{"compound": "AuInSSe", "space_group": "R3m", "method": "r²SCAN+D4", "density of electronic states g(E) within roughly 0.2 eV on either side of the Fermi level [states/eV per atom]": 0.436, "average Fermi velocity [10⁵ m/s]": 5.071}
{"compound": "PbHgS2", "space_group": "P3m1", "method": "PW91", "calculated energy gap [eV]": 0.63}
{"compound": "RuRh", "space_group": "Pm-3m", "method": "SevenNet-0 (machine-learned potential)", "ΔE_f [eV per atom]": 0.13}
{"compound": "GaPO4", "space_group": "C2221", "observed": "GaPO4 (trigonal, P3121): formation enthalpy -1413 kJ/mol", "method": "BLYP", "remark": "doubtful: it includes the strain energy of another functional's geometry", "ΔE_f [eV per atom]": -2.14}
{"compound": "WS2", "space_group": "P63/mmc", "system": "-1% uniaxial strain along [11-20]", "method": "DFT (LDA)", "energy relative to the unstrained structure [meV/atom]": 1.364, "uniaxial stress (+ tensile, − compressive) [GPa]": -2.612}
{"compound": "defect chalcopyrite CdGa2Se4", "space_group": "I-4", "system": "+4.5% biaxial strain in the (001) plane", "method": "DFT (r2SCAN)", "out-of-plane strain ε_⊥ for the (001) orientation [%]": -5.576}
{"compound": "LiBr", "system": "nanosheet", "method": "PBE+D4", "remark": "without LO-TO splitting", "top zone-centre optical mode [cm^-1]": 327}
{"compound": "FeWSn2", "space_group": "P21", "method": "PET-OMat-S (machine-learned potential)", "lowest optical phonon frequency at Γ (imaginary shown as negative) [cm^-1]": 21.15}
{"compound": "BiScSb2Te6", "space_group": "R3m", "method": "DFT (LDA)", "hole effective mass (harmonic mean over directions) [m_0]": 0.130}
{"compound": "Ge3Si", "space_group": "P-4m2", "method": "hybrid DFT (HSE06)", "calculated lowest direct band-gap energy E_dir [eV]": 1.219}
{"compound": "In3B2N5", "space_group": "R3m", "method": "DFT-PBE", "ΔE_f [eV per atom]": 0.29}
{"compound": "GaAlP2", "space_group": "P-4m2", "system": "[100] axis strained uniaxially by +1.6%", "method": "GFN1-xTB (tight binding)", "energy relative to the unstrained structure [meV/atom]": 1.734, "uniaxial stress (+ tensile, − compressive) [GPa]": 1.566}
{"compound": "TaVN2", "space_group": "P3m1", "system": "-1% (0001) biaxial strain", "method": "DFT-PBE", "volume per atom [Å^3/atom]": 11.8}
{"compound": "Pd2Ge", "space_group": "P63/mmc", "method": "DFT-PBEsol", "density of electronic states g(E) within roughly 0.2 eV on either side of the Fermi level [states/eV per atom]": 0.511}
{"compound": "ScNbO4", "space_group": "P-4m2", "method": "PET-OMat-S (machine-learned potential)", "volume per atom [Å^3/atom]": 11.0}
{"compound": "Ag5NI2", "space_group": "R-3m", "method": "DFT-PBEsol", "a-axis length [Å]": 4.157, "c lattice constant [Å]": 34.47, "mass density [g/cm^3]": 7.793, "avg. NN distance r_NN [Å]": 2.560}
{"compound": "AuIn", "space_group": "Fm-3m", "method": "r²SCAN+rVV10", "density of electronic states g(E) within roughly 0.2 eV on either side of the Fermi level [states/eV per atom]": 0.327, "Voigt–Reuss–Hill shear modulus [GPa]": 10.68, "Young's modulus E in the Hill approximation [GPa]": 30.69, "energy relative to the P4/mmm phase [meV/atom]": -51.75, "Voigt-Reuss-Hill Poisson ratio ν_VRH": 0.437}
{"compound": "YLuO3", "space_group": "P-3m1", "method": "DFT-PBE", "remark": "doubtful: it includes the strain energy of another functional's geometry", "ΔE_f [eV per atom]": -3.45}
{"compound": "hcp Cu", "space_group": "P63/mmc", "observed": "Cu (Fm-3m): shear modulus 48.3 GPa (293 K, 99.9% purity), Young's modulus 123 GPa (approximate value)", "method": "DFT-PBEsol", "density of electronic states g(E) within roughly 0.2 eV on either side of the Fermi level [states/eV per atom]": 0.324, "average Fermi velocity [10⁵ m/s]": 9.930, "Voigt–Reuss–Hill shear modulus [GPa]": 58.51, "Young's modulus E in the Hill approximation [GPa]": 157.2, "elastic constant C11 [GPa]": 251.6, "elastic constant C12 [GPa]": 145.4}
{"compound": "Rb2SnPbI6", "space_group": "P4/mmm", "method": "DFT-PBE", "volume per atom [Å^3/atom]": 51.4}
{"compound": "Sn3SiO8", "space_group": "P2/m", "system": "under 20 GPa", "method": "DFT (r2SCAN)", "a-axis length [Å]": 4.419, "b lattice parameter [Å]": 3.031, "c lattice constant [Å]": 9.132, "mass density [g/cm^3]": 6.955, "avg. NN distance r_NN [Å]": 1.901, "shortest bond length from Si to its first coordination sphere [Å]": 1.692}
{"compound": "rutile-type SiO2", "system": "[110] axis strained uniaxially by +2.4%", "observed": "unstrained SiO2 (P42/mnm): volume 7.76 Å³/atom (diffraction)", "method": "BKS (force field)", "volume per atom [Å^3/atom]": 7.7}
{"compound": "cubic SrTiO3", "space_group": "Pm-3m", "system": "-0.8% (001) biaxial strain", "observed": "unstrained SrTiO3 (Pm-3m): band gap 3.2 eV (powder, photoelectrochemical photocurrent spectrum)", "method": "DFT (r2SCAN)", "calculated energy gap [eV]": 2.33}
{"compound": "Nb2Cu", "space_group": "P4/mmm", "method": "PET-OMat-S (machine-learned potential)", "bulk elastic modulus [GPa]": 145}
{"compound": "Gd2Cu2Ga", "space_group": "Cmce", "method": "PBE+U", "magnetization M [μ_B/atom]": 3.02}
{"compound": "Cd2SnZnO4", "space_group": "Pmm2", "method": "PBE+D3", "hole effective mass (harmonic mean over directions) [m_0]": 4.211}
{"compound": "La2NP", "space_group": "R-3m", "system": "-0.5% (0001) biaxial strain", "method": "PW91", "remark": "doubtful", "density of electronic states g(E) within roughly 0.2 eV on either side of the Fermi level [states/eV per atom]": 0.132}
{"compound": "D019 V3Sn", "observed": "V3Sn (Pm-3n): band gap 0 eV (a metal, no gap)", "method": "rSCAN", "calculated energy gap [eV]": 0.00}
{"compound": "InNaSe", "space_group": "P4/mmm", "method": "SevenNet-l3i5 (machine-learned potential)", "volume per atom [Å^3/atom]": 33.1}
{"compound": "TaFePtNi", "space_group": "P4mm", "method": "WC", "density of electronic states g(E) within roughly 0.2 eV on either side of the Fermi level [states/eV per atom]": 0.956, "average Fermi velocity [10⁵ m/s]": 3.157, "spin polarisation near the Fermi level [%]": -46.39, "max. atomic spin moment m_s [μ_B]": 2.892}
{"compound": "hexagonal BaTiO3", "space_group": "P63/mmc", "system": "-2% (0001) biaxial strain", "observed": "unstrained BaTiO3 (phase not stated): band gap 3.41 eV (polycrystal, thermal gap extrapolated to 0 K from high-temperature redox enthalpies, high-temperature equilibrium conductivity)", "method": "DFT-PBE", "calculated energy gap [eV]": 1.92}
{"compound": "hcp Mg", "space_group": "P63/mmc", "system": "+2% biaxial strain in the (0001) plane, other dimensions held", "method": "DFT-PBE", "density of electronic states g(E) within roughly 0.2 eV on either side of the Fermi level [states/eV per atom]": 0.419, "average Fermi velocity [10⁵ m/s]": 10.29, "energy relative to the unstrained structure [meV/atom]": 4.896, "mean in-plane stress (negative in compression) [GPa]": 1.583}